Within DFT-r2SCAN, orthorhombic YCoS<sub>3</sub> (Pnma) is found to have a distance between the nearest cobalt and sulfur atoms of 2.23 Å and a distance between the nearest yttrium and sulfur atoms of 2.81 Å.
Within DFT-r2SCAN, orthorhombic SrPdS<sub>2</sub> (Cmcm) is found to have an electron effective mass along c of 0.50 m0, an effective electron mass in the a direction of 0.89 m0 and a m<sub>e</sub>*[010] of 1.5 m0.
francium uranium sulfide (Fr2US3) (C2/m) was studied in r2SCAN+rVV10, where its ΔE<sub>f</sub> equals -1.61 eV/atom.
Sr2Cu3InGe4 (P-4m2) was studied in DFT-r2SCAN, where its magnitude of e²qQ/h at the In site equals 90.4 MHz and its highest In NQR frequency equals 15.1 MHz.
Within DFT-r2SCAN, orthorhombic Mg<sub>3</sub>ZnO<sub>4</sub> (Cmmm) is found to have a density-of-states mass of conduction electrons of 0.33 m0, an effective density of states in the conduction band at 300 K of 4.8e+18 cm⁻³, an energy separation to the next conduction band of 3.59 eV, a hole effective mass of 3.4 m0, a DOS effective mass m*<sub>DOS</sub> (holes) of 18 m0 and a 300 K effective density of valence-band states N<sub>V</sub> of 1.9e+21 cm⁻³.
tetragonal Pd<sub>2</sub>PoO<sub>4</sub> (I4<sub>1</sub>/a) was studied in DFT-r2SCAN, where its mean Bader effective charge Q<sub>B</sub> of Pd equals 0.88 e, its mean Bader effective charge Q<sub>B</sub> of Po equals 2.40 e and its mean Bader effective charge Q<sub>B</sub> of O equals -1.04 e.
Within DFT-r2SCAN, BiSc2SbO8 (Cmmm) is found to have an elastic stiffness C11 of 433 GPa, an elastic stiffness C12 of 11.5 GPa, an elastic stiffness C13 of 139 GPa, an elastic stiffness C22 of 314 GPa, an elastic stiffness C23 of 112 GPa and an elastic stiffness C33 of 379 GPa.
tetragonal VAu<sub>4</sub> (I4/m) was studied in DFT-r2SCAN, where its incompressibility equals 146 GPa.
Within r2SCAN shifted to the HSE06 gap, triclinic YAgW<sub>2</sub>O<sub>8</sub> (P1) is found to have a static refractive index n(0) of 2.15, an optical permittivity ε<sub>opt</sub> of 4.64, a n at 589 nm of 2.22, an optical birefringence (λ → ∞) of 0.179, a birefringence at 589 nm of 0.209 and an Abbe number V<sub>d</sub> of 23.
Within r2SCAN+rVV10, cubic Na<sub>3</sub>Sb is found to have an atomic volume of 25.6 Å3/atom. Experiment gives Na3Sb (P63/mmc) a volume of 29.48 Å³/atom (diffraction).
In2PaCl6 (P21/c) was studied in r2SCAN+rVV10, where its density-of-states mass of conduction electrons equals 13 m0, its effective density of states in the conduction band at 300 K equals 1.2e+21 cm⁻³, its energy of the next same-spin conduction band above the lowest conduction band equals 0.00 eV, its DOS effective mass m*<sub>DOS</sub> (holes) equals 17 m0, its 300 K effective density of valence-band states N<sub>V</sub> equals 1.7e+21 cm⁻³ and its energy separation to the next valence band of the same spin equals 1.75 eV.
orthorhombic VCrRhIr (Pmmm) was studied in DFT-r2SCAN, where its density of states at the Fermi level equals 0.64 per eV per atom.
tetragonal TiTa<sub>2</sub>Al<sub>2</sub> (P4/mbm) was studied in DFT-r2SCAN, where its ΔE<sub>f</sub> equals -0.25 eV/atom.
Within DFT-r2SCAN, SrZrTiIr2 (I-4m2) is found to have a lightness in the CIE L*a*b* color space of 73, a CIELAB a* (+ red, − green) of -2, a colour coordinate b* of 1 and a C*<sub>ab</sub> of 2.
trigonal RbMnScF<sub>6</sub> (P312) was studied in DFT-HSE06, where its calculated direct gap E<sub>g</sub>^dir equals 5.62 eV.
monoclinic Ni(NH<sub>3</sub>)<sub>2</sub>Br<sub>2</sub> (C2/m) was studied in r2SCAN+U+rVV10, where its electron effective mass along c equals 1.7 m0 and its m<sub>e</sub>*[010] equals 4.5 m0.